{"formula": "(112̄0)-oriented CaCuP surface", "sg": "P6₃/mmc, #194", "case": "8.0 Å film", "xc": "DFT-PBEsol", "surface energy γ [J/m^2]": 1.2}
{"formula": "(100)-oriented Ta₂TiC₃ surface", "sg": "C2/m, #12", "case": "19.8 Å film", "xc": "PET-OMat-S (machine-learned potential)", "surface energy γ [J/m^2]": 1.4}
{"formula": "Mg₅ZnO₆", "sg": "C2/m, #12", "case": "neutral vacancy on the oxygen sublattice (next to 5 Mg and 1 Zn), 24-atom cell", "xc": "DFT-PBE", "mean radial displacement of the defect's first coordination shell (positive outward) [Å]": -0.019, "largest displacement magnitude among host-lattice atoms [Å]": 0.519}
{"formula": "TaSi₂", "sg": "Fddd, #70", "case": "zirconium replacing tantalum, 12.5% Zr", "xc": "DFT-PBE", "a-axis lattice constant [Å]": 4.839, "cell parameter along the b axis [Å]": 8.504, "unit-cell edge length c [Å]": 8.720, "average nearest-neighbor distance at the 14-coordinate dopant site [Å]": 2.907, "per-atom volume change ΔV/V0 [%]": 1.157}
{"formula": "rhombohedral In₂O₃", "xc": "DFT-r2SCAN", "atomic volume [Å³ per atom]": 13, "lab value": "volume 12.61 Å³/atom (diffraction)"}
{"formula": "ordered Si₀.₅Ge₀.₅", "sg": "Pm, #6", "case": "neutral vacancy on the germanium sublattice (site 3 of 4), 32-atom cell, Ge-rich", "xc": "DFT-PBEsol", "remark": "doubtful", "energy of formation [eV]": 2.7}
{"formula": "GaAl₂P₃", "sg": "Imm2, #44", "xc": "GW (G0W0@PBE)", "computed band gap [eV]": 2.2}
{"formula": "(010)-oriented SnGe₄Si surface", "sg": "Imm2, #44", "case": "8.2 Å film, hydrogen-capped", "xc": "DFT-PBEsol", "excess energy per unit surface area vs. the bulk and free H₂ molecules [J/m^2]": 0.345}
{"formula": "ordered Sc₀.₅In₀.₅N", "sg": "P4/mmm, #123", "xc": "PW91", "VRH shear modulus G [GPa]": 113.6, "Hill-averaged Young's modulus [GPa]": 282.1, "Voigt-Reuss-Hill Poisson ratio ν_VRH": 0.241, "longitudinal wave velocity of the polycrystalline aggregate [km s⁻¹]": 7.225, "transverse acoustic velocity vT in polycrystalline form [km s⁻¹]": 4.221, "Debye temperature from elastic constants [K]": 605.0}
{"formula": "InGaSbBi", "sg": "R3m, #160", "case": "neutral vacancy on the indium sublattice, 28-atom cell, from the pure elements", "xc": "DFT-PBEsol", "energy of formation [eV]": 0.8}
{"formula": "AuBr", "sg": "P42/ncm", "case": "sheet, 2 layers", "xc": "revTPSS", "effective mass of electrons [m_0]": 0.78}
{"formula": "SrTiO₃", "sg": "P4/mmm, #123", "case": "bismuth replacing titanium, under -0.75% of biaxial strain in the (001) plane, 1 in 8", "xc": "rSCAN", "remark": "doubtful: it includes the strain energy of another functional's geometry", "ΔE_sub [eV]": 10.1}
{"formula": "Na6AsPSe8", "sg": "P-4", "xc": "DFT-PBEsol", "bulk modulus [GPa]": 23}
{"formula": "PdNiSi₂", "case": "(010)-oriented film, about 12 Å thick (on the ordered crystal's own axes)", "xc": "PW91", "DOS near EF (about ±0.2 eV) [states/eV per atom]": 0.452}
{"formula": "(112̄0)-oriented ScAlCTe surface", "sg": "R3m, #160", "case": "7.6 Å film", "xc": "DFT-PBE", "electron affinity χ [eV]": 3.5}
{"formula": "(001)-oriented Sc₂InN₃ surface", "sg": "Immm, #71", "case": "9.6 Å film", "xc": "DFT (LDA)", "electron affinity χ [eV]": 3.5}
{"formula": "LaCeCl6", "sg": "P-6", "case": "neutral Kr interstitial, 24-atom cell", "xc": "DFT-PBEsol", "total magnetization of the cell [Bohr magnetons]": 3, "maximum local spin moment [Bohr magnetons]": 0.975}
{"formula": "(112̄0)-oriented CdPbSTe surface", "sg": "R3m, #160", "case": "8.4 Å film", "xc": "TPSS", "remark": "doubtful: it includes the strain energy of another functional's geometry", "surface energy γ [J/m^2]": 0.2}
{"formula": "CoAu", "sg": "P4/mmm, #123", "xc": "DFT-PBE", "atomic volume [Å³ per atom]": 15}
{"formula": "NaLiO4", "sg": "P2/m", "case": "(110) surface, 5.1 Å film", "xc": "DFT-PBEsol", "surface energy γ [J/m^2]": 0.2}
{"formula": "Lu₂SO₂", "sg": "Ima2, #46", "xc": "DFT-r2SCAN", "computed band gap [eV]": 2.7, "lab value": "Lu2SO2 (P-3m1): band gap 4.48 eV (powder, diffuse reflectance)"}
{"formula": "ZrSn₂SeS₅", "case": "2D slab", "xc": "rSCAN", "remark": "doubtful", "electron affinity χ [eV]": 5.6}
{"formula": "berlinite AlPO₄", "sg": "P3₁21, #152", "xc": "DFT-PBE", "heat of formation [eV/atom]": -2.7, "lab value": "formation enthalpy -1734 kJ/mol (hexagonal, 298.15 K)"}
{"formula": "NaIn", "sg": "Pm-3m", "xc": "LAK", "computed band gap [eV]": 0.0}
{"formula": "tetragonal Fe2As", "sg": "P4/nmm", "case": "(100) surface, 5.5 Å film", "xc": "DFT-PBE", "mean NN distance [Å]": 2.442, "height difference between the highest and lowest nuclei in the film [Å]": 3.974, "separation of the closest pair of atoms [Å]": 2.439}
{"formula": "Ti₂Sn₂AsSe₇", "sg": "P3m1, #156", "case": "middle pair", "xc": "PET-MAD-S 1.6 (machine-learned potential)", "remark": "doubtful: it includes the strain energy of another functional's geometry", "pair association energy (negative favors association) [eV]": -0.057}
{"formula": "SnPtTe₄", "sg": "P2/m, #10", "xc": "DFT-PBE", "DOS near EF (about ±0.4 eV) [states/eV per atom]": 0.380}
{"formula": "GaAl₂P₂As", "sg": "Cm, #8", "xc": "LAK", "remark": "doubtful", "effective mass of electrons [m_0]": 0.38}
{"formula": "C54-TiSi₂", "case": "under +2.4% of biaxial strain in the (001) plane", "xc": "DFT-PBE", "DOS near EF (about ±0.4 eV) [states/eV per atom]": 0.370}
{"formula": "HfS₂", "sg": "P6₃/mmc, #194", "case": "2D slab, 4 layers", "xc": "DFT-HSE06", "ionization potential (IP) [eV]": 6.9}
{"formula": "RbCdBr₃", "sg": "Pm3̄m, #221", "xc": "DFT-r2SCAN", "bulk modulus [GPa]": 30}
{"formula": "HfZrO4", "sg": "Cmmm", "case": "(010) surface, 13.8 Å film", "xc": "HSE06@PBE", "ionization potential (IP) [eV]": 8.6}